Computed values

According to PBEsol, B2 ScIr (Pm-3m) has an electron-phonon resistivity at 300 K along the direction of highest conductivity of 3.21 μΩ cm, a resistivity anisotropy ρ<sub>max</sub>/ρ<sub>min</sub> of 1.00, an electron-phonon resistivity at 77 K in the Ziman approximation of 0.52 μΩ cm, a temperature coefficient of resistivity (TCR) due to electron-phonon scattering at 300 K of 0.37 % per K, a Drude transport lifetime τ<sub>tr</sub> at T = 300 K of 110.4 fs and a plasma frequency (PBEsol) of 3.71 eV.
According to r²SCAN+rVV10, RbNbWO<sub>6</sub> (No. 74) has a calculated density of 5.51 g/cm3 and an E<sub>coh</sub> per atom of 6.31 eV per atom.
In the lab, Cs2Cr2O7 (phase not stated) shows a formation enthalpy of -499.24 kcal/mol (298 K). According to r2SCAN, Cs<sub>2</sub>Cr<sub>2</sub>O<sub>7</sub> (No. 8) has a formation energy per atom of -2.02 eV per atom.
According to G0W0 from r²SCAN (with r²SCAN's spin-orbit coupling added), Cs<sub>2</sub>HgF<sub>4</sub> (No. 139) has a calculated direct QP gap (G₀W₀+SOC) of 6.39 eV and a calculated direct QP gap minus fundamental QP gap (G_0W_0, SOC included) of 1.67 eV.
Experiment gives TaVO5 (Pnma) a volume of 16.19 Å³/atom (diffraction). According to r2SCAN, TaVO<sub>5</sub> (No. 63) has an average volume per atom of 16.7 Å^3/atom.
At the r²SCAN with spin-orbit coupling level, stannite Cu2ZnSiTe4 (I-42m) shows a r²SCAN single-axis weight of the spin polarisation at the bottom of the conduction band of 66 %, a CBM spin splitting (r2SCAN) of 21 meV, a r²SCAN spin-splitting energy ΔE at the VBM of 0.000 meV, a Δ<sub>SO</sub> (r2SCAN+SOC) of 0.529 eV and a linear-in-k spin-splitting parameter of the conduction band edge from r²SCAN of 0.56 eV Å.
According to r²SCAN+rVV10, Ta(TeO3)2Cl (P-1) has a calculated density of 5.63 g/cm3, an energy relative to competing phases of 11 meV/atom and an E<sub>coh</sub> per atom of 4.97 eV per atom.
At the r2SCAN level, LiMgGa<sub>2</sub> (No. 139) shows an integrated solar absorptance A<sub>sol</sub> of an optically flat surface of 17 %, a localised surface plasmon Q factor (−ε<sub>1</sub>/ε<sub>2</sub>) for 250 nm light of 1.64, a reflectance at 250 nm of 71 %, a visible light transmittance of a film 10 nm thick of 30 %, a variation of reflectance R with polarisation at 250 nm of 6 points and a middle principal plasma frequency normalised by the highest of 1.
According to r²SCAN with the coupling to phonons, MgTiRhIr (No. 216) has an electronic specific heat coefficient γ calculated with r2SCAN of 0.64 mJ/(mol K²).
At the r2SCAN level, TiOBr2 (Imm2) shows an average volume per atom of 23.1 Å^3/atom.
According to r2SCAN, TaTe<sub>4</sub> (No. 124) has a Fermi velocity (RMS average) of 4.58 10⁵ m/s and a difference between the maximum and minimum plasma frequencies (r2SCAN) of 1.01 eV.
According to r²SCAN+rVV10, K₂Mo₅ReS₆ (Pm) has a calculated density of 5.41 g/cm3, an energy relative to competing phases of 57 meV/atom, an E<sub>coh</sub> per atom of 5.02 eV per atom and a D(E<sub>F</sub>) of 0.26 per eV per atom.
According to r²SCAN+U, Zn<sub>2</sub>Mo<sub>3</sub>O<sub>8</sub> (No. 186) has a formation energy per atom of -1.85 eV per atom.
At the r2SCAN level, ThSnC<sub>3</sub> (No. 164) shows a calculated density of 7.60 g/cm3, an energy relative to competing phases of 207 meV/atom, an E<sub>coh</sub> per atom of 6.50 eV per atom and a D(E<sub>F</sub>) of 0.36 per eV per atom.
According to optB86b-vdW, BaTe<sub>3</sub> (No. 113) has an average volume per atom of 34.2 Å^3/atom.
According to PBEsol, with the gap widened to HSE06's, beta-BeO (carriers: holes) has an ε<sub>∞</sub> (scissor-corrected to the HSE06 gap) of 2.8 and a static dielectric constant with the band gap corrected to the HSE06 value of 6.8.
According to the Bethe-Salpeter equation (on r²SCAN's bands), Ti<sub>2</sub>O<sub>3</sub>F<sub>2</sub> (No. 8) has a Bethe-Salpeter binding energy E<sub>b</sub> of the first singlet exciton of 0.729 eV and an E(S<sub>1</sub>) − E(T<sub>1</sub>) of 381.6 meV.
According to r²SCAN+rVV10, CaInI<sub>3</sub> (No. 63) has a hole effective mass in the heaviest direction of 2.85 m0, a splitting between the top two valence bands at the VBM of 0.63 eV, a minimum energy separation to the next conduction band for states near the CBM of 0.30 eV, a closest approach in energy of the top valence band to the next lower band around the VBM of 0.03 eV, an absolute CBM offset between spin channels of 0.00 eV and an absolute VBM offset between spin channels of 0.00 eV.
At the r2SCAN level, SrCu<sub>2</sub>Si (No. 166) shows an energy width ΔE of the transparent range above the lowest plasmon resonance of 0.00 eV, a width of the photon-energy range with indefinite permittivity of 0.00 eV, a C* value in CIELAB colour space of 28, a perceptual lightness L* of 81, a redness (a*) of -5 and a colour coordinate b* of 27.
According to r2SCAN, ZrP3 (Pnma) has a calculated density of 4.55 g/cm3, an E<sub>coh</sub> per atom of 4.58 eV per atom and a D(E<sub>F</sub>) of 0.352 per eV per atom.
According to r²SCAN, static, by perturbation theory, TlAgTeO<sub>3</sub> (No. 45) has a static SHG d<sub>max</sub> (parallel polarizations) of 8.46 pm/V and a powder-averaged static SHG coefficient of 5.32 pm/V.
At the r2SCAN level, Lu<sub>6</sub>NiCu<sub>5</sub>Si<sub>6</sub> (No. 189) shows an average volume per atom of 17.3 Å^3/atom.
At the r²SCAN+rVV10, for the best-conducting or the mean polarisation level, BaPb<sub>3</sub>Bi<sub>4</sub> (No. 123) shows a lowest plasmon resonance energy (max-conductivity or avg. polarization) of 11.78 eV.
According to r2SCAN, CaSi<sub>2</sub>H<sub>4</sub>I<sub>2</sub> (No. 42) has a splitting between the top two valence bands at the VBM of 0.50 eV, a minimum energy separation to the next conduction band for states near the CBM of 0.17 eV, a closest approach in energy of the top valence band to the next lower band around the VBM of 0.40 eV and a ⟨m<sub>h</sub>*⟩ parallel to the layers (r²SCAN) of 0.36 m0.
At the HSE06 level, SrCd(SeCN)<sub>4</sub> (No. 2) shows a calculated E<sub>g</sub> of 4.00 eV.
At the HSE06 level, Nb<sub>2</sub>Pt<sub>2</sub>GaAl (No. 115) shows a formation energy per atom of -0.80 eV per atom.
According to r2SCAN, ThIrSi (No. 62) has a formation energy per atom of -1.00 eV per atom.
According to PBEsol, high-temperature tetragonal NbO(PO<sub>4</sub>) (temperature: 600) has a maximum directional κ<sub>lat</sub> at T = 600 K from the phonon BTE with PBEsol force constants of 6.23 W m-1 K-1, a directionally averaged isotopically pure lattice thermal conductivity κ<sub>lat</sub> at 600 K from the Boltzmann transport equation with the PBEsol functional of 5.83 W m-1 K-1, a PBEsol-BTE ratio of four-phonon to total scattering for heat-transporting modes at T = 600 K of 22 % and a MFP above which phonons contribute half of κ<sub>L</sub> at 600 K from the Boltzmann transport equation with PBEsol of 8.0 nm.
According to HSE06, PbBrCl (P3m1) has a calculated E<sub>g</sub> of 3.47 eV.
According to r2SCAN, Ba<sub>2</sub>PtHg (No. 225) has a calculated E<sub>g</sub> of 0.00 eV.
At the r²SCAN+rVV10 level, K<sub>3</sub>V<sub>5</sub>O<sub>14</sub> (No. 157) shows a total magnetic moment per atom of 0.00 μ_B/atom.
According to PBEsol, ThCoSi (No. 109) (wavelength: 633, thickness: 10) has a plasma energy (minimum over polarisation directions) of 1.52 eV, a middle principal plasma frequency normalised by the highest of 1, a reflectance at 633 nm of 58 %, a localised surface plasmon Q factor (−ε<sub>1</sub>/ε<sub>2</sub>) for 633 nm light of 0.17, a perceptual lightness L* of 78 and a redness (a*) of 2.